At the MACE-MPA-0 (machine-learned potential) level, SrLaAsS in No. 160 (+3.6% shear strain between [11-20] and [0001]) shows a total energy per atom referenced to zero strain of 4.811 meV atom⁻¹ and a τ of 1.475 GPa.

According to r²SCAN, CdBeZn2S4 in No. 156 (+4.5% shear strain between [1-100] and [0001]) (remark: without LO-TO splitting) has an ω_max(Γ) of 590 cm^-1.

At the r²SCAN level, TaNb2Cr2Mo in No. 65 shows a lowest q = 0 optical phonon frequency ν_opt (minus sign if imaginary) of 70.83 cm^-1.

At the PBEsol level, Fe6Ga2C in No. 123 shows a net magnetization of 1.12 μB/atom.

According to HSE06+D3(BJ), ZrSn3S7Se in No. 156 (+1.12% shear strain between [11-20] and [1-100]) (remark: without LO-TO splitting) has an ω_max(Γ) of 373 cm^-1.

According to optB88-vdW, In2SSe2 in Cc has a CBM effective mass of 0.15 m_e.

At the PBEsol level, SrHfAs2O8 in No. 164 shows a Debye temperature Θ_D from the average sound velocity of 364.7 K.

At the PBEsol on HSE06 bands+SOC level, Cd2SeTe in No. 160 (-1% uniaxial strain along [0001]) shows an electron mobility (directional average, 300 K) of 895.5 cm²/Vs, an electron mobility parallel to the applied stress at room temperature of 917.2 cm²/Vs, a mean electron mobility transverse to the applied stress at room temperature of 884.7 cm²/Vs, a μ_p at room temperature (isotropic average) of 114.2 cm²/Vs, a μ_h along the stress axis at room temperature of 29.51 cm²/Vs and an average μ_h normal to the stress axis at room temperature of 156.5 cm²/Vs.

At the vdW-DF3-opt2 level, GeSi5C2 in No. 38 (at 4.5 GPa) shows a D(E) averaged from about 0.2 eV below to about 0.2 eV above E_F of 0.123 states/eV per atom.

According to r²SCAN, MgScCu in No. 107 has a lowest q = 0 optical phonon frequency ν_opt (minus sign if imaginary) of 176.9 cm^-1, an e-ph resistivity at room temperature (I ∥ ab) of 16.42 μΩ-cm, a c-axis ρ_e-ph at room temperature of 19.03 μΩ-cm, an electron-phonon mass enhancement parameter λ of 0.408 and an electron mean free path λ (300 K) of 6.609 nm.

According to r2SCAN+rVV10, ZnS in No. 156 (-1% biaxial strain in the (11-20) plane) has an average volume per atom of 19.1 Å³/atom. As measured, unstrained ZnS (8-layer polytype, P63mc) has a volume of 19.71 Å³/atom (diffraction).

According to PET-OMAD-S (machine-learned potential), AlInSSe2 in No. 9 has a shear sound speed (polycrystalline) of 1.954 km/s and a Debye temperature Θ_D from the average sound velocity of 217.8 K.

According to PBEsol, In5GaSb6 in P31m has an average volume per atom of 33.5 Å³/atom.

At the HSE06 level, La2Ni2AsP in No. 38 shows a theoretical E_g of 0.00 eV.

At the GFN1-xTB (tight binding) level, SiC in No. 136 (-1% uniaxial strain along [100]) shows a theoretical E_g of 3.00 eV. Experiment gives unstrained SiC (2H, P63mc) a band gap of 3.3 eV (indirect).

At the r²SCAN level, Sr2Ge in No. 225 shows an a-axis length of 7.646 Å, a density of 3.683 g/cm^3 and a mean nearest-neighbour (NN) spacing of 3.311 Å.

According to HSE06, Ta4Ti3 in No. 191 (on the lattice of Ta4V3) has a theoretical E_g of 0.00 eV.

According to PBEsol, Al5P2As3 in I-4m2 has a hole effective mass m_h* harmonically averaged over directions of 0.299 m_e, a Hill-averaged shear modulus G_H of 41.92 GPa, a modulus of elasticity (Hill average) of 106.6 GPa, a single-crystal elastic constant C11 of 142.6 GPa and a single-crystal elastic constant C12 of 32.82 GPa.

According to MS1, SrNiSn2Si in I4mm has a D(E) averaged from about 0.2 eV below to about 0.2 eV above E_F of 0.303 states/eV per atom.

According to LDA, tetrarooseveltite (BiAsO4) (-0.5% biaxial strain in the (110) plane) has a theoretical E_g of 2.63 eV.

At the HSE06 level, NaHSeO4 in I-4 shows a theoretical smallest valence-to-conduction band gap at the same k-point of 5.375 eV.

At the HSE06 level, Sc2SnGeO7 in No. 8 shows a mean interatomic distance between germanium and its 4 nearest neighbouring atoms of 1.752 Å and a mean interatomic distance between tin and its 4 nearest neighbouring atoms of 1.952 Å.

According to r²SCAN, Zr5NbAu2 in No. 115 has a lowest q = 0 optical phonon frequency ν_opt (minus sign if imaginary) of 88.23 cm^-1.

At the r2SCAN+SOC level, Ta3Cr in No. 123 shows a D(E) averaged from about 0.2 eV below to about 0.2 eV above E_F of 1.216 states/eV per atom and a mean Fermi speed of 4.094 10⁵ m/s.

According to PET-MAD-S 1.6 (machine-learned potential), InGaN2 in Pmn21 has an average volume per atom of 13.3 Å³/atom.

At the HSE06 level, Cs2SeCl4Br2 in No. 139 (+1.5% biaxial strain in the (001) plane) shows a theoretical E_g of 2.88 eV.

At the DD-r2SCANH+SOC level, MgCd2AsClI2 in No. 6 (on the lattice of MgZn2AsClI2) shows a theoretical E_g of 2.31 eV.

According to r2SCAN+rVV10, ZrPt2S2Se4 in P3m1 has an E_f of -0.88 eV per atom.

At the HSE12 level, Nb2Ni in No. 140 shows a theoretical E_g of 0.00 eV.

At the rev-vdW-DF2 level, CaPdAuAg in No. 119 shows a D(E) averaged from about 0.2 eV below to about 0.2 eV above E_F of 0.266 states/eV per atom and a mean Fermi speed of 8.673 10⁵ m/s.

According to HSE06+D3(BJ), GeSSe in No. 14 has a hole effective mass m_h* harmonically averaged over directions of 0.737 m_e, a Hill-averaged shear modulus G_H of 10.28 GPa, a modulus of elasticity (Hill average) of 25.92 GPa, a maximum zone-centre vibrational frequency of the computational cell of 436.5 cm^-1 and a ν (Hill average) of 0.261.

At the PBEsol+DMFT level, La2Mn4AlGa3C2 in No. 107 shows a largest persistent d-electron local moment in the paramagnet of 1.690 μB, a max. d-shell μ_inst of 2.539 μB and a mass enhancement m*/m of 3.646.